AuSnSbTe3 (P21/m), (010) surface, 4.3 Å film | DFT-HSE06 | electron affinity: 3.9 eV
wurtz-stannite Ag₂CdSiS₄, Pt on the Cd site, substitution level 1/4 | DFT-r2SCAN | substitution energy: 2.5 eV
Co₂Pt, thin (110)-oriented layer, thickness ≈ 7 Å, indexed as {100} in the underlying cubic cell | DFT-HSE06 (remark: doubtful: the cells may be in different spin or electronic states, so their differences needn't come from the stated change) | work function: 4.7 eV
Hf2TiN (Immm), (010) surface, 10.2 Å film | DFT-r2SCAN | work function: 3.4 eV
YZr₂Ga₉ (P4/mmm, no. 123), neutral C at an interstitial site, 24 atoms per supercell, pure elements as reference | DFT-r2SCAN | formation energy: 1.9 eV
CdMg₄ZnO₆ (Cm, no. 8) | DFT-PBEsol | electron effective mass: 0.29 m_e
WMnFeAl (F-43m), (110) surface, 10.3 Å film | SOGGA | work function: 4.9 eV
LiInP2O7 (P21), neutral O vacancy (site 2 of 7), 44-atom cell, from the pure elements | MACE-MPA-0 (machine-learned potential) | formation energy: 4.5 eV
TaNb₂Ge₆(001) surface (C222, no. 21), film 6.7 angstroms in thickness | DFT-HSE06 (remark: doubtful: it includes the strain energy of another functional's geometry) | surface energy: 2.1 J/m2
Zr3NbBi (C2/m), (100) surface, 10.9 Å film | r2SCAN+SOC (remark: doubtful: it includes the strain energy of another functional's geometry) | surface energy: 1.6 J/m2
Bi (P63/mmc), (10-11) surface, 7.7 Å film | GAM (remark: doubtful) | density of states within about 0.2 eV of the Fermi level: 0.944 states/eV per atom
Nb₂WAlC₂ (P6₃mc, no. 186), neutral Al-on-W antisite, 48-atom supercell | optB88-vdW | density of states within about 0.4 eV of the Fermi level: 0.369 states/eV per atom
Mg2ZnO3 (Cmc21), (100) surface, 4.9 Å film | HSEsol | theoretical band gap: 3.8 eV
Co₄PtNi₈ (C2/m, no. 12) | HSE12s (remark: doubtful: the cells may be in different spin or electronic states, so their differences needn't come from the stated change) | magnetic moment: 1.3 μB/atom
SrLa4 (I4/mmm), (101) surface, 11.0 Å film | DFT-PBEsol | work function: 2.9 eV
tetragonal germanium dioxide, Ni on the Ge site, substitution level 1/16 | DD-r2SCANH (remark: doubtful) | theoretical widest gap near the Fermi level: 3.359 eV [measured: undoped GeO2 (rutile, P42/mnm): band gap 4.6 eV (single crystal, spectroscopic ellipsometry)]
Sr₂PtNiO₆(11-20) surface (R-3, no. 148), film 11.1 angstroms in thickness | DFT (LDA) (remark: doubtful: it includes the strain energy of another functional's geometry) | surface energy: 1.5 J/m2
InAl₅Sb₆ (P3m1, no. 156), Sn on the In site, substitution level 1/4 | r2SCAN+rVV10 (remark: doubtful: it includes the strain energy of another functional's geometry) | substitution energy: 1.2 eV
ZrTiAg(001) surface (P4/nmm, no. 129), film 9.3 angstroms in thickness | DFT-PBEsol | surface energy: 1.5 J/m2
Fr₃As (P6₃/mmc, no. 194) | HISS | theoretical band gap: 0.0 eV
ScCr2Ga4 (I4/mmm), (101) surface, 3.9 Å film | DFT-r2SCAN (remark: doubtful: the cell's symmetry or starting geometry may have kept it from a lower structure) | surface energy: 1.3 J/m2
Mn₂FeGe₃ (Cmmm, no. 65) | DFT-HSE06 | density of states within about 0.4 eV of the Fermi level: 0.343 states/eV per atom | spin polarisation near the Fermi level: 7.06 % | largest spin moment on one atom: 3.256 μB
PtZn8 (I4/mmm) | DFT-r2SCAN | density of states within about 0.4 eV of the Fermi level: 0.242 states/eV per atom
CuBiO3 (P21/c), (001) surface, 12.6 Å film | DFT-HSE06 | ionization potential: 6.3 eV
AlB4P3As2 (R3m), O substituting for P (site 1 of 3), 1 in 12 | DFT-PBEsol | substitution energy: -0.6 eV
La2Rh3Ni (R-3m) | DFT-r2SCAN | density of states within about 0.4 eV of the Fermi level: 0.594 states/eV per atom
NbVO₅ (Pnma, no. 62), Au on the vanadium site, substitution level 1/4 | vdW-DF-cx (remark: doubtful) | net spin moment of the cell: 0.000 μB
Sr2ZrTiO6 (C2/m), neutral O vacancy (4-fold site), 30-atom cell | DFT-HSE06 | theoretical widest gap near the Fermi level: 2.669 eV | theoretical gap between filled and empty levels: 0.000 eV | net spin moment of the cell: 2 μB | largest spin moment on one atom: 0.289 μB
ordered ZrIrCuAl₀.₂₅Ga₀.₇₅ (P-43m, no. 215) | MACE-MPA-0 (machine-learned potential) | formation energy: -0.5 eV/atom
Rb2TeSeS4 (P1) | DFT-r2SCAN | mean electronic relative permittivity: 6.556 | long-wavelength refractive index (mean over directions): 2.561
ScRh₆Ga₅(010) surface (Cmmm, no. 65), film 6.4 angstroms in thickness | MS0 | density of states within about 0.2 eV of the Fermi level: 0.550 states/eV per atom
coesite (SiO2) (C2/c), Ir substituting for Si (site 2 of 2), 1 in 8 | DFT-r2SCAN | net spin moment of the cell: 1 μB | largest spin moment on one atom: 0.477 μB